- tetragonal copper mercury gallium telluride (CuHg2GaTe4) (I-4, #82): DFT-PBEsol G_Hill 19.03 GPa, E_Hill 50.49 GPa, C11 64.61 GPa, C12 40.77 GPa, C13 40.71 GPa, C33 62.47 GPa
- trigonal ordered Hg0.25Cd0.75Se0.25Te0.75 (P3m1, #156): Stillinger-Weber (force field) G_Hill 20.31 GPa, E_Hill 52.96 GPa, C11 73.61 GPa, C12 32.32 GPa, C13 28.99 GPa, C33 77.53 GPa
- orthorhombic strontium iron oxide (Sr2Fe3O5) (Cmmm, #65): DFT-PBEsol (remark: doubtful) G_Hill 62.15 GPa, E_Hill 154.0 GPa, ν (Hill average) 0.239, aggregate compressional wave velocity V_P 5.730 km s⁻¹, polycrystalline transverse sound velocity 3.355 km s⁻¹, θ_D from the mean sound velocity 474.5 K
- rhombohedral V6Mo intermetallic (R-3, #148): MACE-MPA-0 (machine-learned potential) G_Hill 37.58 GPa, E_Hill 105.8 GPa, C11 239.1 GPa, C12 167.0 GPa, C13 172.2 GPa, C33 235.9 GPa
- Ti3Ir (Fm-3m): DFT-HSE06 G_Hill 42.18 GPa, E_Hill 117.8 GPa, C11 226.1 GPa, C12 172.3 GPa, C44 56.99 GPa, ν (Hill average) 0.397
- rock-salt SnSe (Fm-3m): DFT-PBEsol G_Hill 31.13 GPa, E_Hill 79.38 GPa, C11 148.5 GPa, C12 14.04 GPa, C44 17.51 GPa, ν (Hill average) 0.275 [expt.: SnSe (α, Pnma): shear modulus = 16 GPa, Young's modulus = 39 GPa, Poisson's ratio = 0.22]
- triclinic LuAlBr5Cl (P1, #1): PET-OMat-S+D3(BJ) (machine-learned potential) G_Hill 8.14 GPa, E_Hill 20.83 GPa, highest Gamma-point phonon wavenumber of the calculated cell 320.2 cm^-1, ΔH_mix relative to LuAlCl6 (C2) and LuAlBr6 (C2) 0.766 meV atom⁻¹, ν (Hill average) 0.279
- CoPt8 (I4/mmm): EAM (force field) G_Hill 73.62 GPa, E_Hill 203.5 GPa, C11 394.3 GPa, C12 213.9 GPa, C13 253.5 GPa, C33 360.6 GPa
- tetragonal yttrium niobium oxide (YNbO4) (I4_1/amd, #141): MACE-MPA-0 (machine-learned potential) G_Hill 27.54 GPa, E_Hill 76.87 GPa, C11 215.0 GPa, C12 74.15 GPa, C13 76.35 GPa, C33 224.1 GPa
- tetragonal ordered LiIn0.5Ga0.5Te2 (I-4, #82): PET-OMat-S (machine-learned potential) G_Hill 12.13 GPa, E_Hill 31.28 GPa, C11 34.72 GPa, C12 18.20 GPa, C13 20.00 GPa, C33 37.11 GPa
- tetragonal Al2PBi (I-42d, #122): PET-OMat-S (machine-learned potential) G_Hill 32.24 GPa, E_Hill 81.11 GPa, C11 85.26 GPa, C12 39.90 GPa, C13 41.74 GPa, C33 84.93 GPa
- cubic HgPt3Al8 intermetallic (Pm-3m, #221): MACE-MPA-0 (machine-learned potential) G_Hill 39.90 GPa, E_Hill 105.9 GPa, C11 141.8 GPa, C12 82.36 GPa, C44 48.58 GPa, ν (Hill average) 0.327
- L12 ScAl3 (Pm-3m, #221): PET-OMAD-S (machine-learned potential) G_Hill 62.11 GPa, E_Hill 149.1 GPa, C11 158.6 GPa, C12 44.97 GPa, C44 65.94 GPa, highest Gamma-point phonon wavenumber of the calculated cell 343.4 cm^-1 [expt.: shear modulus = 68 GPa, Young's modulus = 166 GPa (295 K)]
- rhombohedral calcium ruthenium lead oxide (CaRuPb2O6) (R-3, #148): SevenNet-l3i5 (machine-learned potential) G_Hill 37.72 GPa, E_Hill 100.2 GPa, C11 157.8 GPa, C12 83.33 GPa, C13 63.55 GPa, C33 143.0 GPa
- orthorhombic TaNbRu intermetallic (Fmmm, #69): SevenNet-l3i5 (machine-learned potential) G_Hill 15.96 GPa, E_Hill 46.48 GPa, ν (Hill average) 0.456, aggregate compressional wave velocity V_P 4.121 km s⁻¹, polycrystalline transverse sound velocity 1.167 km s⁻¹, θ_D from the mean sound velocity 152.0 K
- Al2B4As3PSb2 (Cm): PET-OMat-S (machine-learned potential) G_Hill 62.48 GPa, E_Hill 152.2 GPa, highest Gamma-point phonon wavenumber of the calculated cell 664.0 cm^-1, ΔH_mix relative to AlB2P2Sb (P3m1) and AlB2As2Sb (P3m1) -23.93 meV atom⁻¹, ν (Hill average) 0.218, empirical-model Hv 9.435 GPa